Computed values

At the PBEsol level, W shows a unit-cell edge length a of 3.156 Å, a mass per unit volume of 19.41 g/cm3, an avg. NN distance r_NN of 2.734 Å and an average distance from W to its 8 nearest neighbors of 2.734 Å. In the lab, W (Im-3m) shows a = 3.165 Å (cubic, 293 K, asymmetric X-ray film method) and a density of 19.3 g/cm³ (cubic).

At the PBE+D3(BJ) level, a sheet of Bi2Te3 (two layers, turned 180°, Te over a deeper Te) shows a unit-cell edge length a of 4.344 Å, an avg. NN distance r_NN of 3.092 Å, a thickness excluding van der Waals radii of 17.92 Å and an interlayer separation d (center to center) of 10.35 Å.

At the PBE+D3(BJ) level, a free-standing 2D crystal of Al₂GeI₂ shows a unit-cell edge length a of 3.877 Å, an avg. NN distance r_NN of 2.743 Å and a thickness excluding van der Waals radii of 6.492 Å.

At the PBEsol level, rhombohedral perovskite AlLaO₃ shows a unit-cell edge length a of 5.359 Å, a c lattice constant of 13.06 Å, a mass per unit volume of 6.559 g/cm3, an avg. NN distance r_NN of 2.018 Å and an average distance from La to its 12 nearest neighbors of 2.679 Å. When it is measured, a = 3.78 Å (perovskite) and the density is 6.51 g/cm³ (rhombohedral perovskite).

According to PBEsol, AlB2-type TiB2 (P6/mmm) has a unit-cell edge length a of 3.019 Å, a c lattice constant of 3.186 Å, a mass per unit volume of 4.588 g/cm3, an avg. NN distance r_NN of 1.949 Å and an average distance from Ti to its 12 nearest neighbors of 2.361 Å. Experiment gives TiB2 (P6/mmm) a = 3.026, c = 3.213 Å (AlB2 type (C32), X-ray diffraction) and a density of 4.5 g/cm³ (hexagonal, hP3).

According to r2SCAN, chalcopyrite AgAlTe₂ has a unit-cell edge length a of 6.375 Å, a c lattice constant of 12.10 Å, a mass per unit volume of 5.269 g/cm3, an avg. NN distance r_NN of 2.676 Å and an average distance from Al to its 4 nearest neighbors of 2.635 Å. In experiments on it, a = 6.296, c = 11.83 Å (chalcopyrite).

At the PBEsol level, ordered Ba₀.₅Sr₀.₅HfO₃ (P4/mmm) shows a unit-cell edge length a of 4.141 Å, a c lattice constant of 8.282 Å, a mass per unit volume of 7.925 g/cm3, an avg. NN distance r_NN of 2.234 Å and an average distance from Hf to its 6 nearest neighbors of 2.071 Å.

According to PBEsol, marcasite FeS₂ has a unit-cell edge length a of 4.370 Å, a b-axis lattice constant of 5.338 Å, a c lattice constant of 3.347 Å, a mass per unit volume of 5.103 g/cm3, an avg. NN distance r_NN of 2.195 Å and an average distance from S to its 4 nearest neighbors of 2.216 Å. Experiment gives FeS2 (Pnnm) a = 4.445, b = 5.425, c = 3.386 Å (diffraction, on the paper's own axes) and a density of 4.885 g/cm³ (marcasite, 298 K).

At the PBEsol level, ordered Sc₀.₅Al₀.₅N (P3m1) shows a unit-cell edge length a of 3.327 Å, a c lattice constant of 5.118 Å, a mass per unit volume of 3.383 g/cm3, an avg. NN distance r_NN of 1.940 Å and an average distance from Al to its 4 nearest neighbors of 1.955 Å.

According to PBE+D3(BJ), a free-standing 2D crystal of ordered Zr₀.₅Ti₀.₅Br (bilayer, 0° twist, Br atop Br) has a unit-cell edge length a of 3.338 Å, an avg. NN distance r_NN of 2.686 Å, a thickness excluding van der Waals radii of 15.78 Å and an interlayer separation d (center to center) of 9.710 Å.

At the PBEsol level, KLaSn₂O₆ (P4/mmm) shows a unit-cell edge length a of 4.048 Å, a c lattice constant of 8.176 Å, a mass per unit volume of 6.340 g/cm3, an avg. NN distance r_NN of 2.185 Å and an average distance from Sn to its 6 nearest neighbors of 2.046 Å.

According to rev-vdW-DF2, a sheet of GeBrI (two layers, turned 180°, I over Br) has a unit-cell edge length a of 4.124 Å, an avg. NN distance r_NN of 2.898 Å, a thickness excluding van der Waals radii of 10.68 Å and an interlayer separation d (center to center) of 7.293 Å.

According to PBEsol, CdHgZnSe₃ (P3m1) has a unit-cell edge length a of 4.202 Å, a c lattice constant of 10.39 Å, a mass per unit volume of 6.431 g/cm3, an avg. NN distance r_NN of 2.546 Å and an average distance from Se to its 4 nearest neighbors of 2.584 Å.

According to PBE+D3(BJ), a free-standing 2D crystal of BiSbSe₃ (2L, θ = 180°, Se atop Se) has a unit-cell edge length a of 4.057 Å, an avg. NN distance r_NN of 2.857 Å, a thickness excluding van der Waals radii of 17.46 Å and an interlayer separation d (center to center) of 10.50 Å.

According to PBE, CuAu-ordered GaInP2 (P-4m2) has a unit-cell edge length a of 4.042 Å, a c lattice constant of 5.765 Å, a mass per unit volume of 4.346 g/cm3, an avg. NN distance r_NN of 2.449 Å and an average distance from Ga to its 4 nearest neighbors of 2.415 Å.

At the PBE+D3(BJ) level, a sheet of ScSbSeTe2 (two layers, turned 180°, Te over Sc) shows a unit-cell edge length a of 4.056 Å, an avg. NN distance r_NN of 2.875 Å, a thickness excluding van der Waals radii of 16.87 Å and an interlayer separation d (center to center) of 9.969 Å.